DFT results

According to MACE-MPA-0 (machine-learned potential), Ge4Sn2SeTe5 (P3m1, trigonal) has an incompressibility of 28 GPa. At the GW (G0W0 from PBEsol) level, Ag6Si2O7 (silver disilicate) (P2/c, monoclinic) (uniaxial strain ∥ [010]: +1.5%) shows a calculated lowest direct band-gap energy E_dir of 1.405 eV and a median optical transition energy E_med of 6.842 eV. At the TPSSh level, C5H10N2Te2 (C2/c, monoclinic) (at 6 GPa) shows a calculated lowest direct band-gap energy E_dir of 1.898 eV. At the r2SCAN level, InGa2NAsP (Pm, monoclinic) (ordered Pm structure with 67% unlike-atom pairs) shows a volume per atom of 19 Å³ per atom. According to HSE06, tetragonal palladium monosulfide has a unit-cell parameter a of 6.448 Å, a unit-cell parameter c of 6.614 Å, a mass density of 6.690 g/cm³, a mean NN distance of 2.326 Å, a shortest Pd nearest-neighbour distance of 2.314 Å and a largest Pd–ligand distance in the first coordination shell of 2.348 Å. In experiments on it, a = 6.441, c = 6.619 Å (295 K, powder X-ray diffraction) and the density is 6.69 g/cm³ (vysotskite). At the PBEsol level, LaHfSbO6 (P312, trigonal) shows a calculated lowest direct band-gap energy E_dir of 3.381 eV. At the r2SCAN level, Cd2OTe (I-42d, tetragonal) (biaxially strained by +1.5% in the (100) plane) shows a volume per atom of 24 Å³ per atom. At the PET-MAD-S 1.6+D3(BJ) (machine-learned potential) level, CH3N3O2S (P-1) (remark: without LO-TO splitting) shows a highest optical phonon frequency at Γ of 3163 cm⁻¹.